Computed values

* CoAgAl2 (space group P4/mmm), +2% uniaxial strain parallel to [001]: r2SCAN meta-GGA net magnetic moment μ 0.15 μ_B/atom
* Co3Al2GeO8 (space group Imm2), -1.5% uniaxial strain along [100]: HSE06 hybrid DFT net magnetic moment μ 0.21 μ_B/atom
* manganese(II) oxide (space group R-3m): WC net magnetic moment μ 0.00 μ_B/atom
* Tl2In2V2O7 (space group P-3m1): r2SCAN meta-GGA net magnetic moment μ 0.00 μ_B/atom
* manganese bismuth (space group P63/mmc): AM05 net magnetic moment μ 1.69 μ_B/atom; vs measured: net moment = 2.05 μB/atom (at 5 K, by magnetometry, on a single crystal)
* Co15Al4 (space group P4/mmm), ε_biax = -2% in the (001) plane: DFT (PBEsol) net magnetic moment μ 1.10 μ_B/atom
* Sr3ZnIrO6 (space group R-3c): DFT (PBE) net magnetic moment μ 0.09 μ_B/atom
* Sr3Ni2MoO9 (space group P63/mmc): PBE+U net magnetic moment μ 0.13 μ_B/atom
* Co5NiSi3 (space group Amm2), same cell size and shape as Pt5NiSi3: DFT-LDA net magnetic moment μ 0.52 μ_B/atom
* MnFe (space group P4/nmm), +0.75% biaxial strain in the (001) plane: DFT (PBEsol) net magnetic moment μ 1.49 μ_B/atom
* CaVF5 (space group C2/c): r2SCAN meta-GGA net magnetic moment μ 0.00 μ_B/atom
* manganese (space group Fmmm): r2SCAN meta-GGA net magnetic moment μ 0.00 μ_B/atom